Simulation summary

revPBE run on AlC2N (Pmm2) finished: density of states N(E) averaged over approximately EF ± 0.2 eV = 0.085 states/eV per atom
DFT-r2SCAN run on TiPdGe (P4/nmm), on the lattice of MoPdGe finished: average nearest-neighbor distance ⟨dNN⟩ = 2.585 Å, mean bond length between the Ti site and its 12 nearest neighbours = 2.758 Å
SCAN run on YSc2AlN4 (Cm), Cm order with 46% unlike pairs (remark: doubtful: it includes the strain energy of another functional's geometry) finished: energy relative to the Cm ordering with 54% unlike pairs = 25.95 meV atom⁻¹
AM05 run on In2AlGaO6 (R3) finished: computed bandgap = 2.11 eV
MACE-MPA-0 (machine-learned potential) run on MnFePdNi5 (P4/mmm), +0.8% biaxial strain in the (100) plane finished: cell volume per atom = 12.1 Å3/atom
Tersoff (force field) run on Ge5Si (P3m1), +1.5% biaxial strain in the (11-20) plane (remark: without LO-TO splitting) finished: highest phonon wavenumber at q = 0 (without LO–TO splitting) = 416 cm-1
DFT-PBEsol run on Au2ZnSiS4 (I-42m), at 2 GPa finished: cell volume per atom = 19.5 Å3/atom
DFT-PBEsol run on YNiAl (P-62m) finished: cell volume per atom = 17.6 Å3/atom
PBEsol+D3(BJ) run on In3Ga2AlP6 (Cm), +2% uniaxial strain along [100] finished: conduction-band effective mass = 0.09 m0
MEAM (force field) run on MnFe (P4/mmm), -4.5% biaxial strain in the (100) plane, other dimensions held finished: lowest q = 0 optical phonon frequency ν_opt (minus sign if imaginary) = 153.4 cm-1
DFT-PBE run on WSSe (P3m1), -1.5% uniaxial strain along [11-20] finished: computed minimum direct energy gap = 1.179 eV [experiment: WSSe (alloy, P63/mmc): optical gap = 1.77 eV (1 layer, micro-photoluminescence peak)]
DFT-PBE run on cubic PbVO3 (Pm-3m), spins alternating (111) planes finished: density of states N(E) averaged over approximately EF ± 0.4 eV = 0.389 states/eV per atom, max. atomic spin moment ms = 0.000 μ_B
rev-vdW-DF2 run on Mo4STe7 (Pm) finished: directionally averaged hole effective mass (harmonic mean) = 3.118 m0
WC run on Ga3AlP3As (Cm), +3% uniaxial strain along [010] finished: computed minimum direct energy gap = 1.169 eV
DFT-PBEsol run on Ni2GaSb (Pmn2_1), +2.4% biaxial strain in the (001) plane finished: density of states N(E) averaged over approximately EF ± 0.2 eV = 0.324 states/eV per atom, ΔE vs. the undeformed cell = 6.774 meV atom⁻¹, average in-plane stress (tensile positive) = 2.727 GPa
DFT-r2SCAN run on Sn4SiGe3 (P3m1), +1.5% biaxial strain in the (0001) plane finished: ΔE vs. the undeformed cell = 5.203 meV atom⁻¹, average in-plane stress (tensile positive) = 1.837 GPa